{"compound": "BiCl3", "system": "sheet, +0.8% uniaxial strain in its plane, at right angles to a shortest lattice vector", "method": "DFT-LDA", "ionization energy [eV]": 7.83}
{"compound": "Pb3C2Ge", "space_group": "P3m1", "method": "PET-OMat-S (machine-learned potential)", "formation energy [eV per atom]": 1.15}
{"compound": "BaPbV2O6", "space_group": "P-6m2", "method": "optB88-vdW", "remark": "doubtful: the gap is so narrow that the bands may be crossed or inverted", "calculated band gap [eV]": 0.11}
{"compound": "Ga2AlAs3", "space_group": "Imm2", "system": "+1.5% biaxial strain parallel to (001)", "method": "DFT (r2SCAN)", "volume [Å³ per atom]": 23.2}
{"compound": "AuInI4", "space_group": "C2/m", "method": "MACE-MPA-0+D3(BJ) (machine-learned potential)", "lowest optical phonon at the zone centre (negative if imaginary) [cm⁻¹]": -30.32}
{"compound": "SnMoSe4", "space_group": "P3m1", "system": "in the SnMoS4 lattice", "method": "rev-vdW-DF2", "mean distance to the nearest neighbour [Å]": 2.600, "mean distance from the Se site to its 3 nearest neighbours [Å]": 2.602}
{"compound": "Sr3HfMoO7", "space_group": "I4mm", "method": "MACE-MPA-0 (machine-learned potential)", "elastic constant C44 [GPa]": 55.66}
{"compound": "thortveitite-type In2Si2O7", "system": "in the Y2Si2O7 lattice", "method": "DFT (PBEsol)", "electron effective mass [electron masses]": 0.32}
{"compound": "NaLaS2", "space_group": "R-3m", "method": "DFT (PBE)", "remark": "doubtful", "lowest optical phonon at the zone centre (negative if imaginary) [cm⁻¹]": 135.0}
{"compound": "Ge3Si3C2", "space_group": "Pmm2", "system": "+1.2% biaxial strain in the (001) plane", "method": "GFN1-xTB (tight binding)", "calculated band gap [eV]": 0.00}
{"compound": "Mo3WSe8", "system": "2D slab", "method": "HSEsol", "electron affinity [eV]": 5.39}
{"compound": "Lu2InGaO6", "space_group": "P-6m2", "method": "DFT (PBE)", "electron effective mass [electron masses]": 0.34}
{"compound": "LiGa2", "space_group": "P6/mmm", "method": "DFT (PBEsol)", "remark": "doubtful", "mean distance to the nearest neighbour [Å]": 2.652, "lattice constant a [Å]": 4.339}
{"compound": "GdInN2", "space_group": "R-3m", "system": "+1% biaxial strain parallel to (0001)", "method": "DFT (PBE)", "largest spin moment on one atom [μB]": 6.753, "energy relative to the unstrained cell [meV/atom]": 2.673, "mean in-plane stress, positive in tension [GPa]": 3.160}
{"compound": "SrCaRu2O6", "space_group": "Imm2", "system": "+1.5% axial strain along [100] at fixed cross-section", "method": "SevenNet-l3i5 (machine-learned potential)", "energy relative to the unstrained cell [meV/atom]": 1.948, "uniaxial stress, positive in tension [GPa]": 3.371}
{"compound": "ZrO2", "space_group": "P42/nmc", "method": "DFT-LDA", "volume [Å³ per atom]": 10.8, "lab value": "volume = 11.13 Å³/atom (diffraction)"}
{"compound": "K2Be2AsSb", "space_group": "P-6m2", "method": "DFT (PBEsol)", "lattice constant a [Å]": 4.044, "lattice constant c [Å]": 10.49, "density [g/cm³]": 3.272, "mean distance to the nearest neighbour [Å]": 2.708}
{"compound": "GeTiO3", "space_group": "Pm-3m", "method": "DFT (PBEsol)", "calculated smallest direct gap [eV]": 2.073}
{"compound": "MgIrSb2", "space_group": "R3m", "method": "DFT (PBE)", "density of states within about 0.2 eV of the Fermi level [states/eV per atom]": 0.589, "mean Fermi velocity [10⁵ m/s]": 5.166}
{"compound": "ScGaO3", "space_group": "R3c", "method": "DFT (PBEsol)", "formation energy [eV per atom]": -2.76}
{"compound": "K4SbTaO6", "space_group": "P3", "system": "-3% uniaxial strain along [0001]", "method": "DFT (r2SCAN)", "energy relative to the unstrained cell [meV/atom]": 6.810, "uniaxial stress, positive in tension [GPa]": -4.406}
{"compound": "Sc3Al2GaN6", "space_group": "Pmm2", "method": "DFT (PBEsol)", "electron effective mass [electron masses]": 0.35}
{"compound": "Sn5Si3", "space_group": "P3m1", "method": "GFN1-xTB (tight binding)", "lowest optical phonon at the zone centre (negative if imaginary) [cm⁻¹]": 25.13}
{"compound": "Fe6CoPtNi2", "space_group": "P4mm", "method": "MACE-MPA-0 (machine-learned potential)", "lowest optical phonon at the zone centre (negative if imaginary) [cm⁻¹]": 61.40}
{"compound": "TiCo", "space_group": "Pm-3m", "system": "-1.5% biaxial strain in the (001) plane", "method": "DFT (r2SCAN)", "magnetic moment [μB per atom]": 0.44}
{"compound": "CdZnO2", "space_group": "P-4m2", "method": "PET-OMat-S+D3(BJ) (machine-learned potential)", "volume [Å³ per atom]": 14.2}
{"compound": "LaScBiAlO6", "space_group": "R3", "system": "sheared by +5.4% between the [11-20] and [1-100] axes", "method": "DFT (PBE)", "energy relative to the unstrained cell [meV/atom]": 8.785, "shear stress [GPa]": 3.854}
{"compound": "Si2GeO6", "space_group": "C222", "system": "-1.6% biaxial strain parallel to (001)", "method": "SevenNet-0 (machine-learned potential)", "volume [Å³ per atom]": 14.7}
{"compound": "As2O5", "space_group": "Fdd2", "system": "+2.4% biaxial strain parallel to (100)", "method": "DFT (PBEsol)", "lattice constant a [Å]": 8.462, "lattice constant b [Å]": 18.17, "lattice constant c [Å]": 5.802, "density [g/cm³]": 3.422, "mean distance to the nearest neighbour [Å]": 1.685, "shortest distance from As to its first shell of neighbours [Å]": 1.624, "lab value": "unstrained As2O5 (phase not stated): density = 4.32 g/cm³ (described as amorphous powder)"}
{"compound": "hexagonal WC", "space_group": "P-6m2", "system": "-4.5% biaxial strain in the (0001) plane, other dimensions held", "method": "PET-OMat-S (machine-learned potential)", "energy relative to the unstrained cell [meV/atom]": 134.9, "mean in-plane stress, positive in tension [GPa]": -50.29}
{"compound": "Mg2SnTiO6", "space_group": "Pmm2", "method": "DFT (PBE)", "remark": "doubtful", "hole mass (harmonic mean over directions) [m_e]": 1.744}
{"compound": "MnB2", "space_group": "P6/mmm", "system": "-1.2% biaxial strain parallel to (11-20)", "method": "DFT (PBE)", "remark": "not the ground state", "volume [Å³ per atom]": 7.4, "lab value": "unstrained MnB2 (P6/mmm): volume = 7.93 Å³/atom (diffraction)"}